Calculated properties

crystal & symmetry & system & method & V/N [Å³ per atom] & lab value \\
\hline
BaCaO6Ti2 & P4mm, tetragonal & - & optB88-vdW & 12.4 & - \\
AlCuTi2 & Pmmm, orthorhombic & ε_biax = -1.5% in the (001) plane & PET-OMat-S (machine-learned potential) & 15.1 & - \\
rock-salt SrO & Fm-3m & - & MS2 & 17.2 & volume 17.18 Å³/atom (diffraction) \\
BaMnNa2O8P2 & P-3m1, trigonal & - & SevenNet-l3i5 (machine-learned potential) & 13.3 & - \\